formula & symmetry & case & method & remark & computed least direct gap [eV] & measured \\
\hline
iridium triantimonide & Im-3, cubic & r²SCAN-relaxed geometry & PBE0 & - & 1.25 & - \\
lillianite (Bi2Pb3S6) & - & - & PBE0 & it relaxed far from the starting structure & 1.80 & - \\
KClO4 & Pnma & - & B3LYP & - & 7.94 & band gap 6.0 eV (approximate value) \\
BiTeCl & P63mc & on the r2SCAN+rVV10 structure & QSGW with the vertex & - & 2.15 & band gap 0.77 eV (an absorption edge that doping may raise slightly, at 5 K, by infrared transmission, on thin flakes) \\